Calculated properties

PET-MAD-S 1.6+D3(BJ) (machine-learned potential) gives monoclinic GeSSe$_5$Sn$_2$ (space group Cm) a cell volume per atom of 24.5 A^3/atom.
PBEsol predicts that hexagonal Bi$_2$GaHf$_6$ (space group P$\bar{6}$2m) has a cell volume per atom of 21.4 A^3/atom.
PBEsol predicts that rhombohedral CaNi$_3$ (space group R$\bar{3}$m) has a cell volume per atom of 13.9 A^3/atom.
PBEsol predicts that hexagonal Sc$_8$Se (space group P$\bar{6}$2m) has a cell volume per atom of 22.4 A^3/atom.
r²SCAN gives monoclinic Ba$_2$InPPb (space group P2$_1$/m) a cell volume per atom of 37.9 A^3/atom.
PET-OMat-S (machine-learned potential) gives tetragonal Al$_2$Co$_3$Mg (space group P4/mmm) a cell volume per atom of 12.3 A^3/atom.
PBEsol predicts that tetragonal Hf$_3$PdRu$_2$ (space group P4/mmm) has a cell volume per atom of 16.9 A^3/atom.
Experiment gives LaMg3 (Fm-3m) a volume of 26.29 Å³/atom (diffraction). PET-OMat-S (machine-learned potential) predicts that hexagonal LaMg$_3$ (space group P6$_3$/mmc) has a cell volume per atom of 27.4 A^3/atom.
TM gives cubic BIr$_6$ScY (space group F$\bar{4}$3m) a cell volume per atom of 14.7 A^3/atom.
PBEsol gives La3Au2Si4 (space group C2/m) a cell volume per atom of 22.1 A^3/atom.
r²SCAN gives RuRhNi3 (space group Cm) a cell volume per atom of 11.8 A^3/atom.
r²SCAN gives monoclinic InO$_4$Os (space group P2$_1$/c) a cell volume per atom of 12.0 A^3/atom.
rev-vdW-DF2 gives monoclinic C$_7$Hf$_4$Nb$_2$Ta (space group Cm) a cell volume per atom of 11.8 A^3/atom.
MACE-MPA-0 (machine-learned potential) predicts that monoclinic S$_6$Sn$_5$ (space group C2/m) has a cell volume per atom of 27.2 A^3/atom.
HSE06 predicts that MgCdZn3Te5 (space group Imm2) has a cell volume per atom of 31.1 A^3/atom.
PET-MAD-S 1.6 (machine-learned potential) predicts that tetragonal Hf$_4$P$_5$ (space group I4/m) has a cell volume per atom of 19.2 A^3/atom.
r2SCAN+rVV10 gives monoclinic I$_4$MoOTl (space group C2) (remark: not the ground state) a cell volume per atom of 32.0 A^3/atom.
SevenNet-0 (machine-learned potential) gives hexagonal InMgN$_2$Ti$_4$ (space group P$\bar{6}$m2) a cell volume per atom of 14.7 A^3/atom.
optB88-vdW predicts that orthorhombic Al$_2$Ge$_2$Sr (space group Fmmm) (remark: doubtful: it relaxed to a cell whose proportions differ from the given one's by over 8%) has a cell volume per atom of 22.7 A^3/atom.
EAM (force field) gives MgTi2Pt2 (space group P4/mbm) (remark: doubtful: it relaxed to a cell whose proportions differ from the given one's by over 8%) a cell volume per atom of 17.8 A^3/atom.
r²SCAN predicts that ScAl2 (space group P63/mmc) has a cell volume per atom of 18.0 A^3/atom.
r²SCAN predicts that monoclinic BaHf$_2$O$_6$Sr (space group Pm) has a cell volume per atom of 20.6 A^3/atom.
r²SCAN predicts that monoclinic Sn$_2$Te$_5$ (space group C2/m) has a cell volume per atom of 36.8 A^3/atom.
MACE-MPA-0 (machine-learned potential) gives tetragonal AgAs$_8$La$_4$Ni$_6$Pd (space group I$\bar{4}$2m) a cell volume per atom of 18.1 A^3/atom.
PET-OMat-S (machine-learned potential) gives monoclinic Al$_2$As$_3$In (space group Cc) a cell volume per atom of 25.3 A^3/atom.
r²SCAN gives tetragonal Ag$_3$AlGa$_2$S$_6$ (space group I$\bar{4}$) a cell volume per atom of 21.4 A^3/atom.
r²SCAN gives FrGaS2 (space group C2/c) a cell volume per atom of 32.6 A^3/atom.
PBEsol predicts that monoclinic Sc$_2$Te$_4$Y (space group C2/m) has a cell volume per atom of 29.5 A^3/atom.
r²SCAN gives tetragonal Al$_4$NiRh (space group P4/mmm) a cell volume per atom of 15.7 A^3/atom.
r²SCAN predicts that tetragonal Al$_5$CoRu$_4$ (space group P4/mmm) has a cell volume per atom of 12.9 A^3/atom.
PET-OMat-S (machine-learned potential) predicts that tetragonal La$_4$Mg$_3$Sc (space group P4/mmm) has a cell volume per atom of 31.5 A^3/atom.
HSE06 gives orthorhombic Co$_2$Ga$_3$Ti (space group Cmcm) a cell volume per atom of 13.8 A^3/atom.